Computed values

HSE06 run on alpha-germanium selenide finished: computed smallest direct gap = 1.359 eV; vs observed: smallest direct gap 1.15 eV (single crystal, room-temperature absorption)
HSE06@PBE run on gallium arsenide, thin (10-10)-oriented layer, approximately 10 Å thick, with N on the outermost As sites finished: computed smallest direct gap = 0.606 eV
HSE06 run on O7 Sc2 Si1 Ti1 in #8 finished: computed smallest direct gap = 6.009 eV
HSE06 run on BeSnAs2 in R3m, (11-20) surface, 6.0 Å film (remark: doubtful: the gap is so narrow that the bands may be crossed or inverted) finished: computed smallest direct gap = 0.467 eV
HSE06@PBE run on (010) ordered GeS0.5Te0.5 surface in #8, 4.0 Å thick layer finished: computed smallest direct gap = 1.858 eV
HSE03 run on As1 In3 P2 in #119 finished: computed smallest direct gap = 0.713 eV
revPBE+D3 run on (10-10) wurtzite gallium phosphide surface in #186, 6.7 Å thick layer finished: computed smallest direct gap = 1.794 eV; vs observed: GaP (P63mc): band gap 2.19 eV (nanostructure, film, 10 K, photoluminescence excitation)
HSE06@PBE run on (010) Ge2 Se1 Sn1 Te2 surface in #8, 8.5 Å thick layer finished: computed smallest direct gap = 1.268 eV